Crystal & Space group & System & Functional & Remark & Result & observed \\
\hline
rhombohedral perovskite BiAlO$_3$ & - & O$_\text{i}$ & r2SCAN, against HSE06's band edges & - & depth of the donor charge transition level from the CBM 3.29 eV; acceptor ionization energy ΔE$_A$ from the valence band edge 2.60 eV; deepest defect transition level, from the nearer of the VBM and CBM 1.54 eV & - \\
CaPt$_2$AlSi(1 0 3) surface & P4/nmm, no. 129 & - & r2SCAN & - & surface formation energy 1.14 J/m^2 & - \\
Hf$_2$NbMn$_8$Al(01$\bar{1}$3) surface & P3m1, no. 156 & - & r2SCAN & - & surface formation energy 2.07 J/m^2 & - \\
Y$_4$Ga$_2$O(1 1 2) surface & I4/mmm, no. 139 & - & r2SCAN+rVV10 & - & work function Φ 3.87 eV & - \\
Mo$_2$TeSe$_3$ & P2$_1$/m, no. 11 & - & r2SCAN+rVV10 & - & atomic volume 22.0 Å3/atom & - \\
Cu$_3$TaSe$_3$S(02$\bar{2}$1) surface & R3m, no. 160 & - & r2SCAN & may be polar & surface formation energy 0.70 J/m^2 & - \\
GaTeI & Pnma & - & r2SCAN+rVV10 & - & atomic volume 34.9 Å3/atom & - \\
cation-ordered rocksalt Li$_3$NbO$_4$ & - & - & HSE06 & - & atomic volume 9.2 Å3/atom & volume 9.30 Å³/atom (295 K, diffraction) \\
CdInPSe & R3m, no. 160 & - & r2SCAN+rVV10 & - & formation enthalpy -0.52 eV/atom & - \\
Hf3Nb2Ga3 & P63/mcm & - & r2SCAN & −3.29 eV and −4.14 eV on other faces & r2SCAN-calculated nitrogen adsorption energy ΔE_N -3.45 eV & - \\
Sc$_2$BiSe & R$\bar{3}$m, no. 166 & - & r2SCAN+rVV10 & - & volumetric mass density 6.75 g/cm^3; formation energy with respect to competing phases 50 meV per atom; E$_{coh}$ 4.73 eV/atom; total density of states (TDOS) at E$_F$ 0.51 per eV per atom & - \\
Ta$_3$Te$_2$ & I4/mmm, no. 139 & - & r2SCAN+rVV10 & - & formation enthalpy -0.28 eV/atom & - \\